DFT results

Q: What does PBE0 give for 3R-ZrCl₂?
A: The calculated band gap is 2.1 eV.

Q: What does r²SCAN0 give for mullite-type Bi₂Ga₄O₉?
A: The calculated band gap is 5.3 eV.
Experiment gives it a band gap of 2.75 eV (powder).